Computed values

Q: What does MACE-MPA-0+D3(BJ) (machine-learned potential) give for YGaB2O6 [R-3, rhombohedral] (remark: without LO-TO splitting)?
A: The highest-frequency Γ mode without LO–TO splitting is 1195 cm^-1.

Task: estimate the r²SCAN result for VMoSi [Pnma].
Answer: electronic DOS in a window of about ±0.4 eV centered on the Fermi energy 0.757 states/eV per atom

Task: estimate the PBEsol result for ZnY2GeN4 [I-42m, tetragonal].
Answer: lowest optical-branch frequency at the BZ center (negative for an imaginary mode) 142.9 cm^-1

Task: estimate the HSE06 result for Zn4S2SeTe [Pm, monoclinic] (-0.8% biaxial strain in the (001) plane).
Answer: distance from selenium to the furthest atom in its first coordination sphere 2.489 angstrom and strain perpendicular to the (001) plane 0.646 %

Q: What does PET-OMAD-S (machine-learned potential) give for Au2SiS2Se [Imm2, orthorhombic]?
A: The lowest optical-branch frequency at the BZ center (negative for an imaginary mode) is 21.83 cm^-1.

Q: What does r²SCAN give for Ru3AlCo3 [R3m, rhombohedral] (-1.2% uniaxial strain along [0001]) (remark: not the ground state)?
A: The electronic DOS in a window of about ±0.2 eV centered on the Fermi energy is 0.787 states/eV per atom, the electron spin polarization in an energy window around EF is -23.23 % and the largest local spin magnetic moment μ_spin is 2.093 Bohr magnetons.

Q: What does r²SCAN give for Zn2NF [I4_1/amd, tetragonal] (remark: doubtful)?
A: The mean NN distance is 2.111 angstrom.

Q: What does PET-MAD-S 1.6 (machine-learned potential) give for TaPd [P4/nmm, tetragonal] (+3% biaxial strain in the (001) plane)?
A: The E_strain is 20.74 meV per atom and the ⟨σ∥⟩ (tension positive) is 6.295 GPa.

Q: What does SevenNet-l3i5 (machine-learned potential) give for PdNiSn4 [P4/mmm] (+0.75% uniaxial strain along [001])?
A: The E_strain is 0.245 meV per atom and the uniaxial tensile stress (negative in compression) is 0.471 GPa.

Q: What does LDA give for Bi3SbS3 [P2_1/m, monoclinic] (-2% biaxial strain in the (100) plane)?
A: The average electron effective mass is 0.38 m₀.

Task: estimate the HSE06 result for RuCu3Al6 [P3m1].
Answer: lowest optical-branch frequency at the BZ center (negative for an imaginary mode) 87.27 cm^-1

Q: What does PBEsol give for ZnHgSb [P6_3mc, hexagonal]?
A: The theoretical electronic band gap is 0.00 eV.

Task: estimate the PBEsol result for LuGaO3 [Imma].
Answer: Debye temperature from elastic wave velocities 371.6 K

Task: estimate the SCAN result for Fe5Ge [P-3m1].
Answer: electronic DOS in a window of about ±0.2 eV centered on the Fermi energy 0.619 states/eV per atom, electron spin polarization in an energy window around EF -46.09 % and largest local spin magnetic moment μ_spin 2.692 Bohr magnetons

Task: estimate the LDA result for CO2 [Cmce, orthorhombic] (at 0.5 GPa) (remark: without LO-TO splitting).
Answer: highest-frequency Γ mode without LO–TO splitting 2395 cm^-1
Experimentally, CO2 (alpha-CO2 (cubic), Pa-3) has a highest zone-centre phonon of 2344 cm⁻¹ (film, 65 K, infrared transmission spectroscopy).

Task: estimate the PBEsol result for Ti2Sb2TeSe [Imm2, orthorhombic] (at 0.5 GPa).
Answer: theoretical electronic band gap 0.00 eV